{"compound": "Hf5Ru3 (001) surface", "space_group": "P4/mmm", "method": "r²SCAN", "surface formation energy [J m-2]": 2.02}
{"compound": "Ta6Si5", "space_group": "Ibam", "method": "phonons alone in r2SCAN, at 300 K", "electronic mean free path ℓ at room temperature calculated with r²SCAN [nm]": 2.6}
{"compound": "ZrFe4P2", "space_group": "P42/mnm", "method": "r²SCAN", "magnetic moment [μB per atom]": 1.34}
{"compound": "LiAcBi", "space_group": "P-6m2", "method": "r2SCAN+rVV10", "formation energy per atom [eV atom⁻¹]": -0.92}
{"compound": "Bi3O3S", "space_group": "R-3", "method": "r2SCAN, intrinsic part, bands filled at 300 K", "r2SCAN spin Hall conductivity with spin polarization parallel to the spin current [ħ/e S/cm]": 328, "r2SCAN SHC [ħ/e S/cm]": 54}
{"compound": "La3Ag2Zn2Si4 (110) surface", "space_group": "Immm", "method": "r²SCAN", "WF [eV]": 3.61}
{"compound": "Ba2SrTeO6", "space_group": "C2/m", "system": "temperature: 300", "method": "r²SCAN", "lattice thermal conductivity along [001] at room temperature obtained by solving the BTE with r2SCAN force constants [W/m·K]": 1.00}
{"compound": "stannite Cu2CdSiTe4", "space_group": "I-42m", "method": "r2SCAN+rVV10", "shear modulus μ [GPa]": 24, "modulus of elasticity in tension [GPa]": 62}
{"compound": "Mo2AlC MAX phase", "method": "linear response in r2SCAN", "λ": 0.38}
{"compound": "AsN9", "space_group": "P21/c", "method": "r²SCAN", "shear modulus μ [GPa]": 6, "modulus of elasticity in tension [GPa]": 14}
{"compound": "ZnGaAsS", "space_group": "R3m", "method": "r2SCAN+rVV10, quasi-harmonic to first order", "r²SCAN mean coefficient of linear thermal expansion (CLTE) between 300 and 1000 K [ppm/K]": 7.7, "αV BT (300 K, r²SCAN) [MPa/K]": 1.58, "thermodynamic Gruneisen parameter γth at room temperature from the r2SCAN meta-GGA": 0.88, "mean linear thermal expansion coefficient at room temperature from r2SCAN [ppm/K]": 7.0}
{"compound": "ordered GeSe0.75S0.25", "space_group": "P-1", "method": "HSE", "calculated band gap [eV]": 1.47, "experiment": "GeSe0.75S0.25 (alloy, Pnma): band gap = 1.27 eV (nanostructure, diffuse reflectance)"}
{"compound": "Hg2CdTe2Se", "space_group": "P3m1", "method": "r2SCANh", "mean atomic volume [Å3/atom]": 33.0}
{"compound": "CaLa2Te4", "space_group": "I-42d", "method": "Boltzmann equation in r2SCAN+rVV10", "r2SCAN BTE coherent share of κ_lat at room temperature [%]": 19.12, "κL,max/κL,min at room temperature (r2SCAN, BTE)": 1.03, "smallest eigenvalue of the κL tensor at room temperature (r2SCAN-BTE) [W/m·K]": 0.98, "average phonon linewidth-to-frequency ratio at room temperature from the Boltzmann transport equation with r2SCAN [%]": 2.34, "average lattice thermal conductivity at room temperature (r2SCAN+rVV10) [W/m·K]": 0.987}
{"compound": "Mo3Te3Se", "space_group": "R-3", "method": "r2SCAN+rVV10", "shear modulus μ [GPa]": 15.8, "modulus of elasticity in tension [GPa]": 41.8}
{"compound": "half-Heusler ZrPtSn", "method": "r2SCAN+rVV10", "magnetic moment [μB per atom]": 0.00}
{"compound": "PbBi2Nb2O9", "space_group": "Cmc21", "system": "gap: HSE06, wavelength: 248, thickness: 500", "method": "r²SCAN", "calculated Kane parameter Ep for the transition across the lowest direct bandgap [eV]": 0.07}
{"compound": "Sc2GeTe4", "space_group": "R-3m", "method": "r2SCAN+rVV10", "magnetic moment [μB per atom]": 0.00}
{"compound": "Ca4Al2Si2O11", "space_group": "C2", "method": "r²SCAN", "shear modulus μ [GPa]": 89, "modulus of elasticity in tension [GPa]": 223}
{"compound": "SrCaMgP2", "space_group": "Cmc21", "method": "r2SCAN+rVV10", "phonon thermal conductivity κph in the direction where it is highest, from the Boltzmann equation with r2SCAN at room temperature [W/m·K]": 4.48}
{"compound": "La2CdO2", "space_group": "I4/mmm", "method": "r²SCAN", "mean atomic volume [Å3/atom]": 23.0}
{"compound": "silver tungsten sulfide", "space_group": "I-42m", "method": "PBEsol, with HSE06's band energies", "n-type weighted mobility μn(md*/m0)^(3/2) [cm² V⁻¹ s⁻¹]": 95, "electron mobility along [001] (tetragonal) or [0001] (trigonal or hexagonal) [cm² V⁻¹ s⁻¹]": 46}
{"compound": "SnVO4", "space_group": "Cmmm", "method": "Boltzmann equation in r2SCAN+U", "r2SCAN+U coherence fraction κC/(κP + κC) at room temperature [%]": 1.94, "r2SCAN+U average phonon linewidth-to-frequency ratio at room temperature [%]": 1.7}
{"compound": "Cu7Ag", "space_group": "Fm-3m", "method": "r²SCAN", "electrical resistivity of a square nanowire 8 nm wide at room temperature (r2SCAN, with any SOC correction) [micro-ohm cm]": 10.8, "Drude relaxation time at room temperature (r2SCAN, with any spin-orbit correction) [fs]": 29.5, "Ziman resistivity ρe-ph at T = 77 K [micro-ohm cm]": 0.34, "plasma frequency (r2SCAN, with any SOC correction) [eV]": 8.70, "r2SCAN phonon-limited temperature coefficient of resistivity α at room temperature with any correction for spin-orbit coupling [% per K]": 0.360, "resistivity along the most resistive direction divided by that along the least resistive (r²SCAN, any spin-orbit correction included)": 1.00}